Relaxed structures from a DFT study of interstitial Mn in Te (P3121)

They can include metastable forms and reference structures, such as a clean host or a free molecule. Learned potentials proposed many of the starting structures, and made any amorphous part.

A periodic cell (MnTe54, charge +3, atomic moments summing to 3.9 μB), relaxed in r2SCAN+rVV10 with forces of up to 0.10 eV/Å left:
55
Lattice="-13.4167 0 0 -6.7084 -11.6192 0 -6.7084 3.8731 11.8911" pbc="T T T"
Te -9.571 -8.809 0.041
Te -7.293 -4.98 0
Te -11.78 -4.885 0.017
Te -5.097 -1.088 0.019
Te -0.667 -1.098 0.005
Te -5.173 -8.753 0.06
Mn -16.028 -9.789 0.493
Te -7.831 -7.732 2.038
Te -14.453 -3.852 1.993
Te -5.486 -3.92 1.984
Te -10.029 -3.831 1.997
Te -12.333 -0.018 2.013
Te -7.758 -0.005 2.05
Te -3.315 0.003 1.986
Te -16.816 -7.631 2.084
Te -12.124 -7.628 2.083
Te -14.025 -6.674 3.93
Te -7.227 -2.887 3.936
Te -16.235 -2.825 3.944
Te -9.585 -6.709 3.996
Te -11.781 -2.802 3.967
Te -14.059 1.036 3.964
Te -9.564 0.976 4.018
Te -5.048 1.066 3.976
Te -18.661 -6.617 4.145
Te -14.047 -8.83 5.922
Te -22.94 -8.848 5.972
Te -18.567 -8.84 5.989
Te -20.651 -4.966 5.953
Te -11.848 -4.96 5.955
Te -16.248 -4.928 5.976
Te -18.48 -1.056 5.957
Te -14.056 -1.099 5.96
Te -9.567 -1.124 5.972
Te -21.027 -7.81 7.872
Te -16.689 -7.802 7.913
Te -12.303 -7.754 7.91
Te -14.475 -3.862 7.946
Te -10.063 -3.925 7.924
Te -18.815 -3.818 7.926
Te -16.701 0.026 7.936
Te -12.238 -0.04 7.933
Te -7.739 0.005 7.926
Te -22.959 -6.807 9.739
Te -20.64 -2.661 9.77
Te -18.413 -6.759 9.875
Te -14.034 -6.717 9.887
Te -16.258 -2.825 9.9
Te -11.751 -2.79 9.882
Te -13.973 0.999 9.893
Te -9.52 1.031 9.899
Te -18.472 1.093 9.9
Te -20.362 -4.751 11.769
Te -22.933 -1.055 11.885
Te -16.318 2.77 11.878

A periodic cell (MnTe54, charge +1, atomic moments summing to 3.8 μB), relaxed in r2SCAN+rVV10 with forces of up to 0.11 eV/Å left:
55
Lattice="-13.4167 0 0 -6.7084 -11.6192 0 -6.7084 3.8731 11.8911" pbc="T T T"
Te -9.564 -8.828 0.029
Te -18.418 -8.748 0.021
Te -7.301 -4.942 0.021
Te -2.819 -4.877 0.005
Te -14.005 -1.061 0.036
Te -5.083 -1.041 0.048
Te -11.786 -4.965 0.054
Te -9.596 -1.209 0.122
Mn -16.033 -10.234 0.171
Te -7.8 -7.769 2.009
Te -5.519 -3.877 2.003
Te -14.459 -3.839 2.004
Te -12.22 -0.025 2.043
Te -3.261 0.017 2.019
Te -16.683 -7.691 2.058
Te -12.171 -7.698 2.098
Te -10.01 -4.008 2.067
Te -7.873 0.03 2.119
Te -18.492 -6.706 3.981
Te -13.989 -6.669 3.984
Te -9.563 -6.741 3.965
Te -11.766 -2.86 3.96
Te -7.266 -2.897 3.974
Te -16.228 -2.803 3.952
Te -14.008 1.048 3.962
Te -5.007 1.049 3.986
Te -9.643 1.069 4.057
Te -14.085 -8.84 5.949
Te -22.959 -8.888 5.959
Te -18.523 -8.839 5.983
Te -20.708 -4.993 5.966
Te -11.811 -4.954 5.961
Te -16.266 -4.928 5.972
Te -18.479 -1.065 5.984
Te -14.037 -1.066 5.967
Te -9.614 -1.102 6.003
Te -10.014 -3.686 7.848
Te -21.11 -7.778 7.868
Te -16.685 -7.758 7.947
Te -12.289 -7.789 7.906
Te -18.933 -3.838 7.928
Te -14.495 -3.858 7.951
Te -16.703 0 7.973
Te -12.258 0.05 7.95
Te -7.78 0.032 7.955
Te -23.049 -6.54 9.481
Te -20.715 -2.664 9.786
Te -11.736 -2.698 9.817
Te -18.439 -6.731 9.894
Te -13.97 -6.713 9.909
Te -16.245 -2.83 9.904
Te -18.471 1.033 9.916
Te -14.008 1.066 9.923
Te -9.531 1.109 9.919
Te -20.546 -4.754 11.808

A periodic cell (MnTe54, charge -1, atomic moments summing to 2.5 μB), relaxed in r2SCAN+rVV10:
55
Lattice="-13.4167 0 0 -6.7084 -11.6192 0 -6.7084 3.8731 11.8911" pbc="T T T"
Te -16.307 -5.028 0.021
Te -14.087 -1.122 0.034
Te -5.085 -0.977 0.05
Te -9.485 -8.785 0.069
Te -11.785 -4.983 0.06
Te -7.316 -4.935 0.052
Te -9.56 -1.05 0.144
Mn -15.901 -10.034 0.176
Te -16.548 -7.926 1.856
Te -14.529 -3.923 1.998
Te -9.996 -3.949 2.04
Te -5.524 -3.875 2.04
Te -12.292 -0.072 2.029
Te -3.255 0.028 2.036
Te -7.625 -7.705 2.1
Te -12.023 -7.656 2.151
Te -7.828 0.105 2.151
Te -13.978 -6.734 3.934
Te -11.786 -2.865 3.938
Te -9.45 -6.665 4.001
Te -16.263 -2.901 3.976
Te -7.303 -2.833 3.978
Te -14.037 1.008 3.979
Te -9.715 1.146 4.014
Te -4.981 1.112 4.003
Te -18.482 -6.654 4.053
Te -14.101 -8.856 5.938
Te -22.895 -8.816 5.985
Te -18.563 -8.774 5.963
Te -16.361 -5.077 5.955
Te -11.808 -4.949 5.95
Te -7.407 -4.939 5.959
Te -14.075 -1.117 5.993
Te -18.485 -1.042 5.979
Te -9.661 -1.038 5.987
Te -9.986 -3.708 7.838
Te -16.658 -7.776 7.948
Te -12.313 -7.801 7.906
Te -21.071 -7.692 7.929
Te -14.52 -3.897 7.936
Te -18.933 -3.815 7.876
Te -16.712 0.025 7.983
Te -12.29 0.041 7.956
Te -7.838 0.045 7.958
Te -23.121 -6.568 9.523
Te -11.763 -2.784 9.819
Te -20.705 -2.696 9.772
Te -14.058 -6.741 9.884
Te -18.401 -6.646 9.885
Te -16.225 -2.858 9.912
Te -18.484 1.029 9.932
Te -9.581 1.048 9.926
Te -14.018 1.068 9.932
Te -20.373 -4.831 11.69
Te -25.191 -4.99 11.867

A periodic cell (MnTe54, atomic moments summing to 3.1 μB), relaxed in r2SCAN+rVV10 with forces of up to 0.12 eV/Å left:
55
Lattice="-13.4167 0 0 -6.7084 -11.6192 0 -6.7084 3.8731 11.8911" pbc="T T T"
Te -18.367 -8.77 0.034
Te -16.26 -4.913 0.021
Te -7.281 -4.925 0.029
Te -14.055 -1.094 0.037
Te -5.089 -0.992 0.049
Te -9.54 -8.799 0.057
Te -11.809 -5.066 0.106
Te -9.649 -1.256 0.07
Te -7.698 -7.732 2.049
Te -14.477 -3.853 2.015
Te -5.493 -3.842 2.008
Te -12.245 -0.049 2.033
Te -3.269 0.044 2.028
Te -7.945 0.075 2.034
Te -16.612 -7.643 2.121
Te -10.003 -4.017 2.076
Te -12.087 -7.678 2.192
Te -18.439 -6.657 4.007
Te -13.961 -6.685 3.997
Te -9.433 -6.696 3.996
Te -11.769 -2.873 3.96
Te -7.254 -2.867 3.967
Te -16.222 -2.81 3.978
Te -14.002 1.038 3.971
Te -9.685 1.106 3.997
Te -5.028 1.082 3.98
Te -14.148 -8.87 5.949
Te -20.729 -5.008 5.934
Te -22.928 -8.872 5.954
Te -18.512 -8.815 6.023
Te -11.826 -4.958 5.959
Te -16.261 -4.943 6
Te -18.48 -1.059 5.983
Te -14.037 -1.073 5.969
Te -9.626 -1.069 5.975
Te -10.005 -3.642 7.825
Te -21.063 -7.759 7.86
Te -12.348 -7.812 7.9
Te -18.91 -3.852 7.929
Te -7.809 0.051 7.946
Te -16.665 -7.719 7.993
Te -14.476 -3.847 7.98
Te -16.709 0.008 7.976
Te -12.235 0.069 7.95
Te -23.132 -6.552 9.344
Te -20.721 -2.777 9.799
Te -11.712 -2.72 9.825
Te -18.451 -6.652 9.914
Te -14.006 -6.724 9.914
Te -16.228 -2.823 9.936
Te -18.494 0.966 9.936
Te -13.991 1.08 9.921
Te -9.547 1.095 9.908
Te -20.648 -4.858 11.789
Mn -22.783 -6.423 11.862

A periodic cell (MnTe54, atomic moments summing to 4.4 μB), relaxed in r2SCAN+rVV10:
55
Lattice="-13.4167 0 0 -6.7084 -11.6192 0 -6.7084 3.8731 11.8911" pbc="T T T"
Te -9.549 -8.846 0.044
Te -18.382 -8.707 0.016
Te -16.222 -4.86 0.002
Te -7.297 -4.93 0.025
Te -13.987 -1.061 0.044
Te -5.086 -1.036 0.046
Mn -16.041 -10.303 0.089
Te -11.786 -5.025 0.088
Te -9.656 -1.293 0.114
Te -7.763 -7.777 2.013
Te -14.437 -3.838 2.011
Te -5.512 -3.845 2
Te -12.175 -0.032 2.048
Te -3.248 0.026 2.019
Te -16.658 -7.67 2.067
Te -12.168 -7.722 2.12
Te -10.008 -4.055 2.088
Te -7.897 0.051 2.072
Te -18.475 -6.696 3.975
Te -13.96 -6.697 4.024
Te -9.536 -6.739 3.956
Te -11.755 -2.91 3.989
Te -7.254 -2.876 3.979
Te -16.206 -2.803 3.95
Te -13.988 1.044 3.955
Te -9.651 1.095 4.025
Te -5.013 1.061 3.975
Te -22.962 -8.898 5.949
Te -18.534 -8.878 5.997
Te -14.126 -8.927 5.993
Te -20.704 -4.979 5.971
Te -16.27 -4.973 5.984
Te -11.814 -5.021 5.996
Te -18.47 -1.061 5.985
Te -14.052 -1.096 5.959
Te -9.658 -1.129 6.013
Te -10.004 -3.608 7.836
Te -21.124 -7.77 7.871
Te -12.277 -7.818 7.92
Te -18.918 -3.826 7.932
Te -12.278 0.079 7.943
Te -7.791 0.059 7.941
Te -16.697 -7.75 7.955
Te -14.503 -3.858 7.953
Te -16.706 0.015 7.979
Te -23.087 -6.469 9.389
Te -20.701 -2.641 9.765
Te -11.738 -2.634 9.794
Te -18.451 -6.696 9.903
Te -13.959 -6.713 9.912
Te -16.243 -2.824 9.919
Te -18.471 1.046 9.918
Te -14.042 1.119 9.918
Te -9.535 1.135 9.911
Te -20.615 -4.745 11.829

A periodic cell (MnTe54, charge +2, atomic moments summing to 4.5 μB), relaxed in r2SCAN+rVV10 with forces of up to 0.10 eV/Å left:
55
Lattice="-13.4167 0 0 -6.7084 -11.6192 0 -6.7084 3.8731 11.8911" pbc="T T T"
Te -9.575 -8.81 0.028
Te -5.148 -8.741 0.043
Te -7.308 -4.98 0.015
Te -11.78 -4.883 0.016
Te -5.075 -1.082 0.024
Te -0.658 -1.092 0.005
Mn -16.083 -9.905 0.525
Te -7.84 -7.736 2.03
Te -5.5 -3.905 1.992
Te -14.469 -3.842 1.996
Te -10.009 -3.835 2.005
Te -12.32 -0.025 2.015
Te -3.289 0.005 2.001
Te -16.739 -7.611 2.083
Te -12.146 -7.627 2.083
Te -7.751 -0.005 2.053
Te -14.023 -6.656 3.948
Te -16.245 -2.826 3.949
Te -9.572 -6.709 3.987
Te -7.245 -2.905 3.961
Te -11.776 -2.823 3.959
Te -14.046 1.022 3.975
Te -9.553 0.988 4.018
Te -5.043 1.052 3.957
Te -18.58 -6.675 4.064
Te -14.055 -8.811 5.932
Te -22.956 -8.852 5.967
Te -18.518 -8.847 5.98
Te -20.682 -4.962 5.972
Te -11.825 -4.953 5.961
Te -16.267 -4.936 5.976
Te -18.483 -1.051 5.965
Te -14.062 -1.109 5.965
Te -9.567 -1.12 5.966
Te -21.037 -7.813 7.857
Te -16.673 -7.774 7.937
Te -12.301 -7.753 7.906
Te -10.022 -3.902 7.93
Te -18.877 -3.817 7.934
Te -16.687 0.028 7.946
Te -12.238 -0.047 7.933
Te -7.747 0.021 7.926
Te -14.493 -3.862 7.952
Te -22.947 -6.796 9.713
Te -20.69 -2.653 9.773
Te -18.427 -6.757 9.877
Te -14.017 -6.71 9.895
Te -16.253 -2.82 9.9
Te -11.746 -2.789 9.86
Te -13.962 0.982 9.902
Te -18.476 1.081 9.88
Te -9.525 1.06 9.885
Te -20.454 -4.732 11.799
Te -9.528 -1.025 11.877
Te -16.32 2.767 11.858

A periodic cell (MnTe54, charge +2, atomic moments summing to 4.5 μB), relaxed in r2SCAN+rVV10 with forces of up to 0.19 eV/Å left:
55
Lattice="-13.4167 0 0 -6.7084 -11.6192 0 -6.7084 3.8731 11.8911" pbc="T T T"
Te -9.565 -8.854 0.001
Te -18.504 -8.841 0.031
Te -14.08 -8.833 0.007
Te -14.387 -3.96 1.892
Te -5.615 -3.854 1.873
Te -12.229 -7.811 1.963
Te -16.671 -7.749 1.958
Te -7.799 -7.748 1.963
Te -10.083 -3.891 1.971
Te -12.228 0.013 1.989
Te -7.796 0.013 1.967
Te -3.272 -0.031 1.971
Te -7.35 -2.762 3.845
Te -13.963 -6.792 3.917
Te -18.484 -6.75 3.908
Te -9.549 -6.735 3.927
Te -16.069 -2.827 3.884
Te -11.809 -2.844 3.933
Te -9.548 1.044 3.94
Te -5.038 1.021 3.903
Te -13.996 1.075 3.928
Mn -18.416 -3.87 5.066
Te -22.98 -8.835 5.944
Te -9.583 -1.069 5.936
Te -14.024 -8.861 5.953
Te -18.495 -8.806 5.976
Te -16.065 -4.979 6.005
Te -7.393 -4.964 5.994
Te -11.832 -4.948 5.962
Te -18.502 -1.012 5.995
Te -13.989 -0.994 5.97
Te -21.212 -7.756 7.932
Te -12.226 -7.774 7.928
Te -16.693 -7.733 7.937
Te -7.808 -0.005 7.934
Te -12.226 0.056 7.934
Te -19.036 -3.896 8.043
Te -10.089 -3.854 7.95
Te -14.388 -3.799 8.024
Te -16.657 0.003 7.975
Te -22.98 -6.714 9.881
Te -18.477 -6.721 9.887
Te -13.981 -6.732 9.89
Te -16.265 -2.85 9.902
Te -20.823 -2.777 9.95
Te -11.82 -2.84 9.917
Te -18.481 1.05 9.872
Te -14.04 1.068 9.866
Te -9.536 1.056 9.88
Te -14.118 -1.092 11.84
Te -18.551 -1.077 11.881
Te -9.564 -1.083 11.873
Te -20.715 2.797 11.886
Te -16.299 2.796 11.881
Te -11.795 2.805 11.884

A periodic cell (MnTe54, charge +2, atomic moments summing to 4.5 μB), relaxed in r2SCAN+rVV10 with forces of up to 0.11 eV/Å left:
55
Lattice="-13.4167 0 0 -6.7084 -11.6192 0 -6.7084 3.8731 11.8911" pbc="T T T"
Te -14.02 -8.833 0.032
Te -9.577 -8.82 0.003
Te -11.777 -4.977 0.018
Te -16.259 -4.921 0.02
Te -7.31 -4.947 0.031
Te -9.536 -1.113 0.039
Te -0.632 -1.073 0.018
Te -5.086 -1.033 0.026
Te -18.481 -8.889 0.051
Te -9.881 -3.935 1.934
Te -7.75 -7.772 1.968
Te -16.662 -7.742 2
Te -12.229 -7.744 2.001
Te -14.489 -3.857 1.99
Te -5.492 -3.855 1.996
Te -12.227 -0.005 1.982
Te -7.74 0.022 2.006
Te -3.312 0.033 1.999
Te -11.737 -2.924 3.831
Te -9.476 -6.751 3.939
Te -18.434 -6.657 3.933
Te -14.001 -6.704 3.95
Te -7.262 -2.86 3.936
Te -16.234 -2.796 3.945
Te -13.963 1.145 3.881
Te -9.541 1.13 3.891
Te -5.077 1.056 3.953
Te -18.452 -8.725 5.933
Te -11.793 -5 5.913
Te -16.278 -4.914 5.942
Te -9.441 -0.992 5.915
Te -14.121 -0.915 5.944
Te -22.958 -8.837 5.954
Te -14.032 -8.8 5.972
Te -20.713 -4.951 5.965
Te -5.112 -1.063 5.966
Mn -11.87 -2.306 6.784
Te -21.163 -7.769 7.942
Te -16.68 -7.692 7.947
Te -18.933 -3.863 7.944
Te -12.246 -7.738 7.954
Te -14.523 -3.86 7.963
Te -9.88 -3.902 8.018
Te -16.79 0.017 7.97
Te -7.757 0.054 7.998
Te -12.279 0.2 8.012
Te -22.917 -6.785 9.916
Te -18.469 -6.677 9.887
Te -13.993 -6.71 9.917
Te -20.694 -2.842 9.913
Te -16.261 -2.798 9.921
Te -18.53 1.029 9.925
Te -9.556 1.079 9.909
Te -11.694 -2.901 9.973
Te -14.106 1.086 10.001

A periodic cell (MnTe54, charge +1, atomic moments summing to 3.8 μB), relaxed in r2SCAN+rVV10 with forces of up to 0.12 eV/Å left:
55
Lattice="-13.4167 0 0 -6.7084 -11.6192 0 -6.7084 3.8731 11.8911" pbc="T T T"
Te -13.991 -8.776 0.005
Te -9.565 -8.808 0.017
Te -11.75 -4.958 0.008
Te -2.868 -4.942 0.014
Te -5.086 -1.061 0.017
Te -7.311 -4.928 0.058
Te -12.14 0.061 1.762
Te -9.895 -3.901 1.92
Te -7.689 -0.036 1.929
Te -16.689 -7.714 1.978
Te -12.206 -7.721 1.996
Te -7.758 -7.689 1.964
Te -14.511 -3.874 1.982
Te -5.482 -3.879 2.03
Te -3.297 -0.014 1.983
Te -13.922 1.045 3.814
Te -18.461 -6.728 3.946
Te -9.507 -6.713 3.941
Te -11.786 -3.065 3.87
Te -5.047 1.027 3.938
Te -9.433 1.072 3.891
Te -13.977 -6.691 3.95
Te -7.266 -2.862 3.954
Te -16.212 -2.842 3.978
Mn -11.821 -0.354 4.585
Te -22.968 -8.823 5.948
Te -18.502 -8.839 5.975
Te -13.987 -8.769 5.979
Te -20.727 -4.958 5.97
Te -16.276 -4.98 5.977
Te -11.775 -5.032 6.028
Te -18.496 -1.065 5.965
Te -9.5 -1.062 5.989
Te -13.901 -1.042 6.144
Te -21.193 -7.743 7.927
Te -16.704 -7.74 7.949
Te -12.2 -7.714 7.946
Te -18.935 -3.864 7.941
Te -9.988 -3.847 7.941
Te -16.719 0.025 7.944
Te -14.499 -3.957 7.978
Te -7.709 0.098 8.007
Te -12.144 0.081 8.115
Te -22.928 -6.68 9.876
Te -18.473 -6.69 9.883
Te -14.022 -6.694 9.877
Te -20.688 -2.804 9.895
Te -16.24 -2.849 9.903
Te -11.754 -2.789 9.876
Te -18.457 1.038 9.901
Te -9.499 1.097 9.921
Te -14.004 1.088 9.975
Te -7.347 2.757 11.836
Te -11.768 -4.877 11.862
Te -16.209 2.792 11.86

A periodic cell (MnTe54, charge +1, atomic moments summing to 3.8 μB), relaxed in r2SCAN+rVV10 with forces of up to 0.13 eV/Å left:
55
Lattice="-13.4167 0 0 -6.7084 -11.6192 0 -6.7084 3.8731 11.8911" pbc="T T T"
Te -18.485 -8.811 0.019
Te -14.055 -8.834 0.013
Te -9.608 -8.83 0.013
Te -14.022 -1.099 0.024
Te -5.107 -1.046 0.007
Te -14.379 -3.928 1.887
Te -12.245 -7.759 1.973
Te -7.773 -7.753 1.972
Te -16.712 -7.737 2.009
Te -10.01 -3.897 1.95
Te -5.605 -3.886 1.972
Te -12.209 0.034 1.97
Te -7.772 0.022 1.989
Te -3.321 0.064 1.97
Te -16.174 -2.895 3.82
Te -18.56 -6.744 3.906
Te -14.035 -6.71 3.906
Te -9.546 -6.742 3.931
Te -11.741 -2.796 3.926
Te -7.316 -2.833 3.945
Te -9.531 1.064 3.941
Te -5.083 1.07 3.929
Te -13.98 1.155 3.854
Mn -14.186 -3.449 5.666
Te -14.052 -8.797 5.946
Te -9.572 -8.815 5.942
Te -16.293 -4.98 5.894
Te -5.091 -1.057 5.937
Te -18.498 -8.79 5.955
Te -11.779 -4.887 5.98
Te -7.35 -4.936 5.957
Te -9.538 -1.024 5.977
Te -13.991 -0.749 6.063
Te -21.18 -7.736 7.926
Te -16.706 -7.735 7.944
Te -12.262 -7.732 7.934
Te -18.945 -3.862 7.93
Te -16.775 0.023 7.947
Te -7.721 0.031 7.919
Te -9.898 -3.789 8.016
Te -12.089 0.1 8.053
Te -14.293 -3.849 8.296
Te -14.006 -6.758 9.932
Te -22.943 -6.716 9.884
Te -18.494 -6.709 9.881
Te -20.691 -2.838 9.885
Te -16.323 -2.81 9.941
Te -9.509 1.036 9.886
Te -18.514 1.053 9.897
Te -13.982 1.097 9.905
Te -11.609 -2.764 9.976
Te -22.958 -1.12 11.876
Te -18.516 -1.104 11.882
Te -14.085 -1.041 11.883
Te -16.274 2.811 11.889

A periodic cell (MnTe54, atomic moments summing to 4.5 μB), relaxed in r2SCAN+rVV10 with forces of up to 0.11 eV/Å left:
55
Lattice="-13.4167 0 0 -6.7084 -11.6192 0 -6.7084 3.8731 11.8911" pbc="T T T"
Te -11.703 -4.91 0.009
Te -7.235 -4.914 -0.001
Te -18.554 -9.126 0.128
Te -13.986 -8.938 0.08
Te -16.349 -5.205 0.386
Te -16.762 -7.998 2.045
Te -12.186 -7.729 1.977
Te -7.735 -7.733 1.98
Te -14.458 -3.82 1.963
Te -9.929 -3.835 1.976
Te -5.486 -3.818 2.01
Te -12.281 -0.113 1.969
Te -7.729 0.003 1.96
Te -3.223 0.039 1.953
Te -18.455 -6.75 3.946
Te -9.49 -6.66 3.916
Te -13.942 -6.606 3.885
Te -11.75 -2.769 3.89
Te -7.277 -2.753 3.928
Te -16.209 -2.747 3.933
Te -9.565 1.085 3.862
Te -4.979 1.074 3.903
Te -13.96 1.024 3.953
Te -9.612 -1.086 5.848
Te -22.91 -8.816 5.944
Te -13.981 -8.722 5.897
Te -20.696 -4.922 5.925
Te -16.281 -4.929 5.946
Te -11.796 -4.942 5.895
Te -18.419 -1.065 5.929
Te -18.447 -8.827 5.966
Te -14 -1.115 5.96
Te -16.631 -7.52 7.849
Te -18.859 -3.844 7.84
Te -7.807 0.064 7.779
Te -21.13 -7.721 7.915
Te -12.217 -7.694 7.903
Te -10.014 -3.89 7.888
Te -14.446 -3.811 7.89
Te -16.641 0.038 7.911
Te -12.157 0.059 7.894
Mn -9.4 -1.376 9.603
Te -18.394 -6.614 9.824
Te -9.508 1.304 9.752
Te -22.89 -6.74 9.891
Te -13.943 -6.674 9.869
Te -11.741 -2.932 9.925
Te -16.174 -2.782 9.851
Te -18.425 1.05 9.856
Te -13.91 1.058 9.859
Te -20.511 -2.933 9.966
Te -11.689 2.854 11.848
Te -16.212 -4.909 11.876
Te -20.801 2.653 11.881
Te -16.22 2.753 11.874

A periodic cell (MnTe54, atomic moments summing to 4.4 μB), relaxed in r2SCAN+rVV10 with forces of up to 0.11 eV/Å left:
55
Lattice="-13.4167 0 0 -6.7084 -11.6192 0 -6.7084 3.8731 11.8911" pbc="T T T"
Te -18.477 -8.832 0.023
Te -14.001 -8.776 0.003
Te -9.549 -8.801 0.004
Te -11.719 -4.883 0.015
Te -7.281 -4.945 0.035
Te -13.946 -1.054 0.027
Te -9.443 -1.114 0.019
Te -5.061 -1.078 0.021
Te -16.227 -4.993 0.099
Te -16.651 -7.716 2.007
Te -12.2 -7.724 1.98
Te -7.722 -7.736 2.002
Te -9.917 -3.879 2.028
Te -5.406 -3.862 2.031
Te -12.16 0.013 2.01
Te -7.636 0.05 1.988
Te -3.245 0.006 2.002
Te -14.379 -3.875 2.07
Te -14.04 -6.792 3.939
Te -11.949 -2.977 3.864
Te -7.242 -2.797 3.936
Te -13.976 0.986 3.941
Te -9.456 1.064 3.91
Te -18.458 -6.713 3.952
Te -9.489 -6.735 3.953
Te -16.274 -2.844 3.97
Te -4.985 1.038 3.969
Te -9.68 -1.253 5.554
Te -11.993 -5.082 5.825
Te -14.135 -1.186 5.837
Te -18.48 -8.823 5.945
Te -14.029 -8.898 5.977
Te -22.924 -8.837 5.97
Te -16.331 -4.977 5.965
Te -7.319 -4.9 5.957
Te -18.479 -1.042 5.965
Te -21.114 -7.73 7.948
Te -16.688 -7.731 7.948
Te -12.196 -7.689 7.928
Te -14.523 -3.874 7.925
Te -10.083 -3.941 7.864
Te -18.949 -3.813 7.946
Te -12.304 0.037 7.865
Te -16.557 0.045 7.988
Te -7.457 0.162 8.062
Mn -9.774 -1.15 8.236
Te -22.852 -6.743 9.914
Te -18.444 -6.711 9.891
Te -13.973 -6.725 9.882
Te -11.804 -2.901 9.892
Te -16.239 -2.817 9.897
Te -20.684 -2.745 9.906
Te -13.933 1.032 9.955
Te -9.422 0.99 9.996
Te -18.206 1.138 9.959

A periodic cell (MnTe54, charge -1, atomic moments summing to 2.5 μB), relaxed in r2SCAN+rVV10:
55
Lattice="-13.4167 0 0 -6.7084 -11.6192 0 -6.7084 3.8731 11.8911" pbc="T T T"
Te -18.471 -8.774 0.029
Te -7.358 -4.967 0.024
Te -16.234 -4.888 0.018
Te -9.581 -1.092 0.047
Te -13.996 -1.003 0.023
Te -12.362 -7.464 1.821
Te -16.635 -7.691 2.013
Te -14.471 -3.777 2.022
Te -9.979 -3.799 1.997
Te -5.555 -3.829 1.996
Te -3.284 0.035 1.969
Te -12.186 0.058 2.029
Te -7.687 0.053 1.998
Te -7.702 -7.688 2.056
Mn -10.114 -8.823 2.222
Te -5.024 1.206 3.846
Te -9.466 1.064 3.949
Te -9.515 -6.801 4.031
Te -18.354 -6.657 3.979
Te -14.027 -6.608 3.999
Te -16.238 -2.809 4.004
Te -11.735 -2.793 3.95
Te -7.275 -2.84 3.975
Te -13.947 1.081 3.995
Te -18.458 -8.795 5.95
Te -14.001 -8.737 5.952
Te -20.747 -5.049 6.017
Te -16.25 -4.951 5.981
Te -11.822 -4.891 5.987
Te -18.58 -1.179 6.032
Te -13.978 -1.053 5.978
Te -9.514 -1.033 5.969
Te -23.042 -9.001 6.07
Te -14.479 -3.801 7.937
Te -9.991 -3.848 7.948
Te -16.756 -0.012 7.909
Te -7.687 0.018 7.948
Te -21.197 -7.823 7.978
Te -16.685 -7.736 7.956
Te -12.196 -7.676 7.953
Te -18.974 -3.968 7.969
Te -12.207 0.038 7.968
Te -18.65 -6.785 9.806
Te -16.289 -2.658 9.789
Te -22.972 -6.743 9.933
Te -13.988 -6.631 9.879
Te -20.735 -2.884 9.888
Te -11.747 -2.8 9.906
Te -14.048 1.025 9.893
Te -18.497 1.123 9.874
Te -9.495 1.085 9.889
Te -16.425 -5.021 11.554
Te -20.851 -5.034 11.825
Te -11.895 2.75 11.841
Te -18.522 -0.984 11.868

A periodic cell (MnTe54, charge -1, atomic moments summing to 2.5 μB), relaxed in r2SCAN+rVV10 with forces of up to 0.12 eV/Å left:
55
Lattice="-13.4167 0 0 -6.7084 -11.6192 0 -6.7084 3.8731 11.8911" pbc="T T T"
Te -18.542 -8.887 0.031
Te -7.294 -4.884 0.026
Te -14.147 -9.098 0.123
Te -9.589 -1.253 0.123
Te -16.135 -5.011 0.202
Te -12.348 -7.701 1.908
Te -16.733 -7.892 2.031
Te -7.786 -7.659 1.986
Te -5.436 -3.813 2.004
Te -7.752 -0.067 2.033
Te -12.249 0.051 1.992
Te -3.273 0.068 1.957
Te -14.316 -3.772 2.08
Te -9.893 -3.783 2.087
Te -18.469 -6.694 3.935
Te -14.064 -6.639 3.878
Te -9.547 -6.576 3.907
Te -11.721 -2.752 3.931
Te -7.168 -2.749 3.932
Te -9.552 1.021 3.936
Te -13.99 1.119 3.947
Te -5.029 1.092 3.906
Te -16.173 -2.724 3.961
Te -9.561 -8.769 5.945
Te -14.02 -8.684 5.896
Te -20.709 -4.985 5.894
Te -11.899 -4.928 5.929
Te -9.593 -1.157 5.917
Te -18.465 -1.131 5.854
Te -18.487 -8.777 5.96
Te -16.259 -4.857 5.975
Te -14.006 -1.018 5.989
Te -7.641 0.116 7.674
Te -18.853 -3.877 7.792
Te -21.212 -7.706 7.928
Te -16.695 -7.565 7.895
Te -12.233 -7.63 7.918
Te -10.081 -3.906 7.891
Te -16.711 0.026 7.897
Te -14.437 -3.768 7.968
Te -12.194 0.06 7.961
Te -20.903 -3.234 9.672
Te -9.325 1.123 9.74
Te -18.502 1.067 9.847
Te -22.969 -6.794 9.932
Te -18.466 -6.627 9.874
Te -13.992 -6.615 9.867
Te -11.74 -2.835 9.913
Te -16.27 -2.722 9.875
Te -13.97 1.079 9.897
Mn -20.906 -0.709 10.303
Te -18.708 -1.158 11.774
Te -16.278 -4.85 11.885
Te -11.742 2.838 11.877
Te -7.337 2.826 11.886
